crystal  symmetry  system  theory  remark  top zone-centre optical mode [cm⁻¹]  measured
InAl₃N₄  P3m1, trigonal  -1.2% uniaxial strain parallel to [0001]  PET-OMat-S (machine-learned potential)  without LO-TO splitting  806  -
PbSbS₂Br  C2/m, monoclinic  +1% uniaxial strain parallel to [100]  PBEsol  without LO-TO splitting  287  -
PbZrO3  Amm2  at 6 GPa  PET-OMat-S (machine-learned potential)  without LO-TO splitting  578  -
HfZrSn₂Se₈  -  two-dimensional (2D) nanosheet  MACE-MPA-0 (machine-learned potential)  without LO-TO splitting  203  -
BiTe  Fm3̄m, cubic  -  RPBE  without LO-TO splitting  84  BiTe (P-3m1): highest zone-centre phonon 128 cm⁻¹ (film, Raman at room temperature)
PdAl₄  Ccce, orthorhombic  -  PBEsol  without LO-TO splitting  354  -
YRu₂Si₂  I4/mmm, tetragonal  at 8 gigapascals  PET-OMat-S (machine-learned potential)  without LO-TO splitting  429  -
Al₄Sb₃As  P4̄3m, cubic  -  PBEsol  without LO-TO splitting  348  -
NbCo2Al  P4/mmm  -  PBE  without LO-TO splitting  335  -
PbSi5N8  R-3m  -  MACE-MPA-0+D3(BJ) (machine-learned potential)  without LO-TO splitting  854  -
VNbCN  P6̄m2, hexagonal  -  PBEsol  without LO-TO splitting  731  -
CoNi₃Ge₂Si₂  P4mm, tetragonal  -  SevenNet-0 (machine-learned potential)  without LO-TO splitting  395  -
HfPbO₄  P4̄m2, tetragonal  -  PBE  without LO-TO splitting  607  -
GaTe  -  two-dimensional (2D) nanosheet, +6% in-plane biaxial strain  WC  without LO-TO splitting  268  -
NiCo₂PtAl₂  P4̄m2, tetragonal  -  SevenNet-0 (machine-learned potential)  doubtful: it relaxed to a cell whose proportions differ from the given one's by over 8%; without LO-TO splitting  390  -
Ru₃Co₂Ni  P3̄m1, trigonal  -  SevenNet-0 (machine-learned potential)  without LO-TO splitting  234  -
FeNi₃Si₂  P3̄m1, trigonal  -  SevenNet-0 (machine-learned potential)  without LO-TO splitting  343  -
ScGaY₂N₄  P4̄2m, tetragonal  -  PBEsol  without LO-TO splitting  595  -
Hf₂VRu  P4/mmm, tetragonal  -  MACE-MPA-0 (machine-learned potential)  without LO-TO splitting  189  -
SiC2  P-3m1  -1% biaxial strain in the (0001) plane  PET-OMAD-S (machine-learned potential)  without LO-TO splitting  1153  -
Mg₂SiO₄  P3̄m1, trigonal  +3% (101̄0) biaxial strain  PET-OMat-S+D3(BJ) (machine-learned potential)  without LO-TO splitting  914  unstrained Mg2SiO4 (spinel, Fd-3m): highest zone-centre phonon 837 cm⁻¹ (powder, micro-Raman)
Si2GeSn  P-4m2  -1% uniaxial strain along [001]  r2SCAN  without LO-TO splitting  384  -
CoAg₃  Pmmm, orthorhombic  -  MACE-MPA-0 (machine-learned potential)  without LO-TO splitting  171  -
In₂GaAs₃  I4̄m2, tetragonal  -  PBEsol  without LO-TO splitting  240  -